Computed values

| Compound | Space group | Case | Functional | Remark | Result | measured |
|---|---|---|---|---|---|---|
| ordered NbW$_{0.75}$Mo$_{0.25}$ | Pm, No. 6 | - | PET-MAD-S 1.6 (machine-learned potential) | - | volume 16.9 Å³ per atom | - |
| Sn2OH2 | C2/m | -1.5% biaxial strain in the (010) plane | rev-vdW-DF2 | - | longest distance from Sn to its first shell of neighbours 2.173 Å; strain normal to the (010) plane 0.348 % | - |
| BaGe | Cmcm | - | GGA-PBEsol | - | lattice constant a 5.005 Å; lattice constant b 12.02 Å; lattice constant c 4.248 Å; density 5.459 g/cm³; mean distance to the nearest neighbour 3.013 Å; shortest distance from Ge to its first shell of neighbours 2.621 Å | a = 5.062, b = 11.954, c = 4.301 Å (X-ray diffraction, on the paper's own axes) |
| B2 RhMn | - | - | SCAN | - | magnetic moment 2.07 μB per atom | - |
| cubic CsO4Cl | F-43m | +2.4% biaxial strain in the (111) plane | SevenNet-l3i5 (machine-learned potential) | without LO-TO splitting | highest zone-center phonon 1006 cm⁻¹ | - |
| ZnCl$_{2}$ | P4$_{2}$/nmc, No. 137 | - | PBE+D3(BJ) | - | energy relative to the Pna21 structure -4.52 meV/atom | - |
| L12 NbCo$_{3}$ | Pm$\bar{3}$m, No. 221 | - | GGA-PBEsol | - | bulk modulus 263 GPa | - |
| ZnSiN2 | P3m1 | +0.75% biaxial strain in the (0001) plane | vdW-DF-cx | - | lowest optical phonon at the zone centre (negative if imaginary) 166.3 cm⁻¹ | - |
| ordered Cd$_{0.25}$Zn$_{0.75}$Te | Amm2, No. 38 | +1.6% axial strain in the [001] direction | AM05 | - | calculated band gap 1.08 eV | - |
| Ba$_{2}$OBr$_{2}$ | Cmmm, No. 65 | - | SevenNet-0 (machine-learned potential) | - | volume 31.8 Å³ per atom | - |
| PbSnI$_{6}$ | R3, No. 146 | - | GW (G₀W₀@PBE) | - | calculated smallest direct gap 1.482 eV | - |
| MnZnTe$_{2}$ | R3m, No. 160 | - | HSE | not the ground state | magnetic moment 1.25 μB per atom | - |
| YInTeSe | R3m, No. 160 | - | GGA-PBEsol | - | calculated band gap 0.00 eV | - |
| Mn3SSe2 | C2/m | +4.5% biaxial strain in the (010) plane | MACE-MPA-0 (machine-learned potential) | - | energy relative to the unstrained cell 23.96 meV/atom; mean in-plane stress, positive in tension 4.371 GPa | - |
| ordered In$_{0.75}$Ga$_{0.25}$Te | P3m1, No. 156 | - | PBE+D3(BJ) | - | formation energy -0.26 eV per atom | - |
| ZrSn3S8 | R-3m | - | GGA-PBEsol | - | lattice constant a 7.330 Å; lattice constant c 17.91 Å; density 4.207 g/cm³; mean distance to the nearest neighbour 2.571 Å | - |